| Crystal | Symmetry | Case | Functional | Remark | Result | experiment |
|---|---|---|---|---|---|---|
| trigonal AuHg | P-3m1, No. 164 | - | r2SCAN | - | mass density 15.95 g/cc; energy relative to the most stable decomposition products 128 meV atom⁻¹; cohesive energy Ec 1.84 eV per atom; density of states at the Fermi level 0.32 per eV per atom | - |
| rhombohedral K2Pb8Rb5 | R-3m, No. 166 | - | r2SCAN | - | maximum local magnetic moment 0.06 μB; magnetisation μ0M 0.02 T; magnitude of the spin polarization at the Fermi level 31 %; energy by which FM order is favored over the best competing order 5 meV per magnetic atom | - |
| LiErS2 | R-3m | - | HSE06 | 4f levels left out | computed energy band gap 2.8 eV | - |
| orthorhombic Fe2Mn3O8Zn | Imm2, No. 44 | - | r2SCAN+U | - | volume per atom 11 Å^3/atom | - |
| orthorhombic Au3Zn | Pmmn, No. 59 | - | r2SCAN | - | volume per atom 17 Å^3/atom | Au3Zn (Cmce): volume = 16.26 Å³/atom (diffraction) |
| trigonal Bi2Li3Nd | P-3m1, No. 164 | - | PBEsol with Hubbard-I f levels | - | computed band gap in the Hubbard-I approximation (zero or set by a 4f level) 0.0 eV | - |
| O1-CoO2 | P-3m1, No. 164 | - | r2SCAN | - | maximum local magnetic moment 0.87 μB; magnetisation μ0M 0.00 T | - |
| monoclinic BeMnO4Si | Pc, No. 7 | - | r2SCAN+U | - | maximum local magnetic moment 4.14 μB; magnetisation μ0M 0.00 T; energy by which FM order is favored over the best competing order -8 meV per magnetic atom | - |
| orthorhombic MoNi3O10Te2 | P212121, No. 19 | - | r2SCAN+U | - | computed energy band gap 3.1 eV | - |
| orthorhombic DyHO | Pnma, No. 62 | - | r2SCAN | 4f moments left out | magnetic moment per atom 0.0 μB per atom | - |
| tetragonal InS3Tl4 | I4/m, No. 87 | - | r2SCAN+rVV10 | - | mass density 8.00 g/cc; energy relative to the most stable decomposition products 87 meV atom⁻¹; cohesive energy Ec 3.09 eV per atom | - |
| orthorhombic B4MnY | Cmmm, No. 65 | - | r2SCAN | - | mass density 5.31 g/cc; energy relative to the most stable decomposition products -54 meV atom⁻¹; cohesive energy Ec 6.01 eV per atom; density of states at the Fermi level 0.23 per eV per atom | - |
| CuGaSi2As4 | I-42m | - | r2SCAN+rVV10 | - | mass density 4.87 g/cc; energy relative to the most stable decomposition products 17 meV atom⁻¹; cohesive energy Ec 3.80 eV per atom | - |
| monoclinic Cl3LiSc | C2/c, No. 15 | - | r2SCAN | - | volume per atom 21 Å^3/atom | - |
| cubic GaLiSi | F-43m, No. 216 | - | PBE | - | mass density 3.38 g/cc; energy relative to the most stable decomposition products 14 meV atom⁻¹; cohesive energy Ec 3.13 eV per atom | - |
| Cs2CaH4 | I4/mmm | - | DD-RSH-CAM with spin-orbit coupling | - | computed DD-RSH-CAM Eg(min. direct) − Eg(fundamental) 0.03 eV | - |
| ZnMn3O6 | R3 | - | r2SCAN | - | mass density 5.51 g/cc; cohesive energy Ec 4.80 eV per atom | - |
| orthorhombic Li2O3Si | C2221, No. 20 | gap: HSE06 | the Bethe-Salpeter equation (on r2SCAN's bands) | - | S1 exciton binding energy (BSE) 1.095 eV; energy separation from S1 to the first bright excitonic state 0.000 meV; total oscillator strength of the lowest bright exciton 0.33 per nm³; polarization-maximized oscillator strength of the lowest bright excitonic transition 1.0 per nm³; energy of the lowest singlet exciton relative to the lowest triplet 194.4 meV | - |
| orthorhombic Ba2Pb | Pnma, No. 62 | - | r2SCAN+rVV10 | - | volume per atom 44 Å^3/atom | - |
| hexagonal B4Ca2Rh3Ru3 | P6/mmm, No. 191 | - | PBEsol | - | mass density 7.92 g/cc; density of states at the Fermi level 0.66 per eV per atom | - |
| triclinic Ni2O11Ta4 | P1, No. 1 | - | PBE | - | magnetic moment per atom 0.1 μB per atom | - |
| tetragonal MnO6V2 | P42/mnm, No. 136 | - | r2SCAN+U | - | mass density 4.83 g/cc; energy relative to the most stable decomposition products 62 meV atom⁻¹ | - |
| cubic BIr3Lu | Pm-3m, No. 221 | - | r2SCAN | - | shear modulus 124.4 GPa; Young's modulus of elasticity 320 GPa | - |
| monoclinic CoNa2O3 | C2/m, No. 12 | - | r2SCAN+U | - | enthalpy of formation -1.4 eV per atom | - |